DFT (PBEsol) gives rhombohedral AgPdSn (space group R-3m) a volume of 19.7 Å³/atom.

DFT (r2SCAN) gives rhombohedral Hf2Pt3Al (space group R-3m) a volume of 16.8 Å³/atom.

r2SCAN+SOC gives orthorhombic CsRbPdCl4 (space group Pmmm) a volume of 35.2 Å³/atom.

SevenNet-0 (machine-learned potential) gives tetragonal BeCdGe2Sb4 (space group I-4) a volume of 29.8 Å³/atom.

r2SCAN+rVV10 gives rhombohedral CaMnF6 (space group R-3) ((0001) biaxial strain, ε = +1.5%) (remark: doubtful: it relaxed to a cell whose proportions differ from the given one's by over 8%) a volume of 13.3 Å³/atom.

DFT (r2SCAN) gives rhombohedral GaAlO3 (space group R32) a volume of 9.1 Å³/atom.

SOGGA gives Ag2HgSiS2Te2 (space group Fmm2) a volume of 25.7 Å³/atom.

DFT (PBEsol) gives CaSnN2 (space group I-42d) a volume of 15.6 Å³/atom.

TPSS predicts that orthorhombic TiIr (space group Cmmm) has a volume of 14.8 Å³/atom. Experimentally, TiIr (P4/mmm) has a volume of 14.74 Å³/atom (diffraction).

MACE-MPA-0 (machine-learned potential) gives HfIn3N4 (space group Pm-3m) (+1.6% biaxial strain in the (110) plane) a volume of 13.2 Å³/atom.

SevenNet-0 (machine-learned potential) gives monoclinic Ga4NP2As (space group Cm) ((001) biaxial strain, ε = +1.2%) a volume of 19.6 Å³/atom.

DFT (r2SCAN) gives tetragonal TiNbVBi (space group I4/mmm) ((100) biaxial strain, ε = +0.5%) a volume of 18.3 Å³/atom.

DFT (r2SCAN) gives trigonal PbHgSSe (space group P3m1) a volume of 28.6 Å³/atom.

DFT (PBEsol) predicts that rhombohedral Sn3AsO4F3 (space group R3) has a volume of 18.1 Å³/atom.

DFT (r2SCAN) gives Ti2Ni2Cu2InAl (space group P-4m2) a volume of 13.6 Å³/atom.

DFT (LDA) predicts that monoclinic Ag2CdGeS2Te2 (space group C2) has a volume of 25.7 Å³/atom.

B3LYP+SOC gives BeGa2Te3Se (space group P1) a volume of 28.9 Å³/atom.

DFT (r2SCAN) gives rhombohedral ordered Ge0.625Sn0.375 (space group R3m) a volume of 27.4 Å³/atom.

DFT (LDA) predicts that orthorhombic calcium peroxide (CaO2) (space group Immm) ((100) biaxial strain, ε = -1.5%) has a volume of 11.8 Å³/atom.

DFT (PBEsol) gives monoclinic ordered Sn2.5Ge0.5Si2C (space group Cm) a volume of 21.5 Å³/atom.

BLYP predicts that tetragonal Ba2Sc2O5 (space group P4/mmm) has a volume of 16.6 Å³/atom.

r2SCAN+rVV10 predicts that trigonal InMnGaF6 (space group P312) has a volume of 16.1 Å³/atom.

hybrid DFT (HSE06) predicts that GaAl3Sb3As (space group Pmm2) (-1.5% biaxial strain in the (100) plane) has a volume of 27.0 Å³/atom.

PET-OMAD-S+D3(BJ) (machine-learned potential) gives orthorhombic silicon monotelluride (SiTe) (space group Cmc2_1) ((010) biaxial strain, ε = -2%) (remark: doubtful: it relaxed to a cell whose proportions differ from the given one's by over 8%) a volume of 24.6 Å³/atom.

DFT (r2SCAN) gives orthorhombic HfTi2Si6 (space group C222) a volume of 14.7 Å³/atom.

TM predicts that rhombohedral LaBiRuAlO6 (space group R3) has a volume of 11.7 Å³/atom.

PET-MAD-S 1.6 (machine-learned potential) gives orthorhombic FrAuS (space group Cmcm) a volume of 35.9 Å³/atom.

rVV10 predicts that 2H-molybdenum ditelluride (space group P6_3/mmc) (-0.5% [1-100] uniaxial strain) has a volume of 26.5 Å³/atom. Experimentally, unstrained MoTe2 (P63/mmc) has a volume of 24.96 Å³/atom (diffraction).

MACE-MPA-0 (machine-learned potential) gives VMo3Ru4 (space group P-6m2) a volume of 14.6 Å³/atom.

DFT (PBEsol) gives A15 niobium-germanium (space group Pm-3n) a volume of 16.6 Å³/atom. In experiments on it, the volume is 17.25 Å³/atom (diffraction).

r2SCAN+SOC predicts that Cs2PtF4Cl2 (space group I4/mmm) has a volume of 23.0 Å³/atom.

rev-vdW-DF2 predicts that tetragonal BaMg3Te4 (space group P4/mmm) has a volume of 32.4 Å³/atom.